r²SCAN+SOC gives tetragonal NbZrSi2As2 [P4mm, No. 99] (on the lattice of TiNbSi2As2) a near-Fermi-level density of states (DOS, window half-width ≈ 0.2 eV) of 0.248 states/eV per atom.
r2SCAN gives half-Heusler InLiGe a near-Fermi-level density of states (DOS, window half-width ≈ 0.2 eV) of 0.008 states/eV per atom.
AM05 predicts that tetragonal FeGe2 [I4/mcm, No. 140] (at 3 GPa) has a near-Fermi-level density of states (DOS, window half-width ≈ 0.2 eV) of 0.498 states/eV per atom, a spin polarisation of the electronic states near the Fermi level of -24.22 % and a largest local magnetic moment (spin contribution) of 1.253 μB. In the lab, FeGe2 (tetragonal Al2Cu type, I4/mcm) at ambient pressure shows an ordered moment of 1.2 μB (for Fe).
r2SCAN gives orthorhombic Mo3TiB4 [Pmm2, No. 25] (on the lattice of TiNb3B4) a near-Fermi-level density of states (DOS, window half-width ≈ 0.2 eV) of 0.408 states/eV per atom.
optB86b-vdW gives tetragonal GaCo2Sr2Ge [P4mm, No. 99] a near-Fermi-level density of states (DOS, window half-width ≈ 0.2 eV) of 0.706 states/eV per atom.
BLYP predicts that tetragonal PtCoY2B [P4/mmm, No. 123] has a near-Fermi-level density of states (DOS, window half-width ≈ 0.2 eV) of 0.656 states/eV per atom.
HSE03 gives tetragonal RuTa3 [P4/mmm, No. 123] a near-Fermi-level density of states (DOS, window half-width ≈ 0.2 eV) of 0.299 states/eV per atom and an avg. Fermi velocity vF of 7.400 10⁵ m/s.
r²SCAN+rVV10 predicts that 2H-NbSe2 (+3% biaxial strain in the (0001) plane) has a near-Fermi-level density of states (DOS, window half-width ≈ 0.2 eV) of 1.030 states/eV per atom, an E_strain of 23.25 meV/atom and a mean in-plane stress σ∥ (positive = tensile) of 5.186 GPa.
HSE06 predicts that tetragonal ordered TaIn0.5Al0.5 [I-4m2, No. 119] (on the lattice of Zr2InAl) has a near-Fermi-level density of states (DOS, window half-width ≈ 0.2 eV) of 0.639 states/eV per atom and an avg. Fermi velocity vF of 4.268 10⁵ m/s.
r2SCAN predicts that orthorhombic AuTaTi2 [Ama2, No. 40] (remark: doubtful: the average over energy may be far from the value at the Fermi level itself, and can even change the other way) has a near-Fermi-level density of states (DOS, window half-width ≈ 0.2 eV) of 0.655 states/eV per atom.
r²SCAN+rVV10 gives tetragonal Ir2ZrSc [P4/mmm, No. 123] a near-Fermi-level density of states (DOS, window half-width ≈ 0.2 eV) of 0.503 states/eV per atom and an avg. Fermi velocity vF of 4.820 10⁵ m/s.
HISS gives Lu3Ni2Au [P4/mmm] a near-Fermi-level density of states (DOS, window half-width ≈ 0.2 eV) of 0.458 states/eV per atom, a G_Hill of 41.23 GPa, an aggregate Young's modulus Y (VRH) of 108.5 GPa, an elastic constant C11 of 151.9 GPa, an elastic constant C12 of 68.71 GPa and an elastic constant C13 of 68.18 GPa.
WC predicts that trigonal BiMgAu [P3m1, No. 156] has a near-Fermi-level density of states (DOS, window half-width ≈ 0.2 eV) of 0.380 states/eV per atom and an avg. Fermi velocity vF of 8.332 10⁵ m/s.
PBEsol predicts that 1T-TaSe2 [P-3m1] has a near-Fermi-level density of states (DOS, window half-width ≈ 0.2 eV) of 0.525 states/eV per atom and an avg. Fermi velocity vF of 5.197 10⁵ m/s.
HSE06 predicts that tetragonal Zn2RhY3 [P4/mmm, No. 123] has a near-Fermi-level density of states (DOS, window half-width ≈ 0.2 eV) of 0.594 states/eV per atom.
HISS predicts that tetragonal Al6RhTi [P4/mmm, No. 123] has a near-Fermi-level density of states (DOS, window half-width ≈ 0.2 eV) of 0.208 states/eV per atom.
vdW-DF-cx predicts that AlBAsSb [Pmm2] has a near-Fermi-level density of states (DOS, window half-width ≈ 0.2 eV) of 0.055 states/eV per atom.
r2SCAN predicts that La2YGa [P4/mmm] (remark: doubtful) has a near-Fermi-level density of states (DOS, window half-width ≈ 0.2 eV) of 0.934 states/eV per atom.
HSE06 gives tetragonal AgTiZr2 [P4/mmm, No. 123] (on the lattice of Zr2TiCu) a near-Fermi-level density of states (DOS, window half-width ≈ 0.2 eV) of 0.601 states/eV per atom.
HISS gives rhombohedral Ag2AuNi [R3m, No. 160] a near-Fermi-level density of states (DOS, window half-width ≈ 0.2 eV) of 0.262 states/eV per atom, a spin polarisation of the electronic states near the Fermi level of -14.57 % and a largest local magnetic moment (spin contribution) of 1.262 μB.
PBEsol predicts that trigonal Zn2LaBaSi2 [P-3m1, No. 164] has a near-Fermi-level density of states (DOS, window half-width ≈ 0.2 eV) of 0.629 states/eV per atom, a G_Hill of 43.64 GPa, an aggregate Young's modulus Y (VRH) of 106.6 GPa, an elastic constant C11 of 139.2 GPa, an elastic constant C12 of 31.55 GPa and an elastic constant C13 of 35.62 GPa.
LDA predicts that C15 V2Ta (-1% uniaxial strain along [110]) has a near-Fermi-level density of states (DOS, window half-width ≈ 0.2 eV) of 1.517 states/eV per atom.
optB88-vdW predicts that tetragonal In3Sc2La [P4/mmm, No. 123] has a near-Fermi-level density of states (DOS, window half-width ≈ 0.2 eV) of 0.638 states/eV per atom.
r2SCAN predicts that AgTi [P-6m2] has a near-Fermi-level density of states (DOS, window half-width ≈ 0.2 eV) of 0.674 states/eV per atom, an orientationally averaged unscreened plasma frequency of 2.873 eV, a Drude plasma frequency for light polarized in the basal plane of 3.278 eV, an intraband plasma energy for polarisation parallel to the c axis of 1.809 eV, an orientationally averaged ρλ figure of merit of 20.59 10⁻¹⁶ Ω m² and an in-plane ρλ product of 16.25 10⁻¹⁶ Ω m².